First-principles data

compound, space group, experimental value, functional, V/N [Å^3/atom]
NbPtPd4, "Cmmm, No. 65", -, PET-MAD-S 1.6 (machine-learned potential), 15.4
ThSi2-type YSi2, I41/amd, YSi2 (P6/mmm): volume 17.53 Å³/atom (diffraction), r2SCAN+SOC, 19.2
InSiO3, "P-31m, No. 162", -, DFT-PBEsol, 13.6
MnFe5PtCo, Amm2, -, DFT-PBEsol, 11.8